First-principles data

Formula  Space group  Case  Theory  Remark  Cell volume per atom [Å3/atom]  observed
Sr₂CuS₃  Immm  -  HSE06 hybrid DFT  -  24  -
BaMg2O3  Immm  at 4 GPa  r2SCAN meta-GGA  -  13  -
Ag3Pt5  Amm2  -  DFT (PBEsol)  -  16  -
BaLaZn₂Si₂  P3̄m1  (0001) plane strained biaxially by +1%  HSE06 hybrid DFT  -  25  -
Si₄GeSn₃  Pmm2  at a pressure of 2 GPa  DFT-LDA  -  24  -
B₄P₂AsSb  R3m  at a pressure of 3 GPa  DFT (PBEsol)  -  13  -
Co₇Al  Fm3̄m  uniaxial [001] strain of +1.5%  OFR2  -  11  -
CuAu₂Ag₆Sn₃  C2/m  -  DFT (PBEsol)  -  18  -
BN  Fmm2  +2% biaxial strain in the (010) plane  r2SCAN+rVV10  -  9  unstrained BN (F-43m): volume = 5.91 Å³/atom (diffraction)
CaAl2Si2O8  P-3  -  rigid-ion Morse (force field)  -  12  CaAl2Si2O8 (P-1): volume = 12.85 Å³/atom (diffraction)
Ba2LuWO6  C2/m  -  PET-OMAD-S (machine-learned potential)  -  14  -
LiIn₃  I4/mmm  -  WC  -  22  -
MnGa  P2₁3  -  HISS  doubtful  17  -
Ir2PtNi  I-4m2  +1.5% biaxial strain in the (001) plane  DFT (PBEsol)  -  14  -
VMoNbS₆  Cm  (001) plane strained biaxially by -1%  HSE06+D3(BJ)  -  16  -
LaLu₃Co₄Si₄  I4mm  -  DFT (PBEsol)  -  17  -
MgZnSn2As4  I-4  +1% biaxial strain in the (100) plane  PET-OMat-S (machine-learned potential)  -  28  -
MgZrIrCo  F4̄3m  (110) plane strained biaxially by +3%  DFT (PBEsol)  -  16  -
MgCd₃S₂Se₂  Fmm2  -  DFT (PBEsol)  -  26  -
CrSi₂  Fddd  -  r2SCAN meta-GGA  -  12  CrSi2 (P6422): volume = 12.02 Å³/atom (diffraction)
tetragonal PbTiO3  P4mm  +1.5% biaxial strain in the (110) plane  r2SCAN meta-GGA  -  13  unstrained PbTiO3 (P4mm): volume = 12.68 Å³/atom (298 K, diffraction)
TiTaInC  P6̄m2  -  r2SCAN+SOC  -  15  -
B2 PtAl  -  -  MS2  -  14  -
Mg₂CdO₃  P6̄m2  -  DFT (PBEsol)  -  13  -
TlSiS₃  P3̄1m  -  r2SCAN+D4  -  23  -
CoAgTe4  P2/m  at 1.5 GPa  DFT (PBEsol)  -  23  -
AgCuHgGeSe₄  I4̄  (100) plane strained biaxially by +1%  r2SCAN meta-GGA  -  25  -
In3Al2SbAs4  R3m  -  GFN1-xTB (tight binding)  -  26  -
MgHg₂ZnSe₄  R3m  -  HISS+SOC  -  26  -
InAl4Sb4As  Cm  -  HSE06 hybrid DFT  -  29  -
Ti₂VGe₆  C222  -  AM05  -  15  -
ZnB₂O₄  C2/c  -  r2SCAN+rVV10  -  8  -